Computed values

Within DFT-PBEsol, barium manganese arsenide (I4/mmm, no. 139) is found to have a lattice constant a of 4.012 Å and a length of lattice vector c of 13.02 Å. When it is measured, a = 4.163, c = 13.448 Å (ThCr2Si2-type tetragonal, powder X-ray diffraction).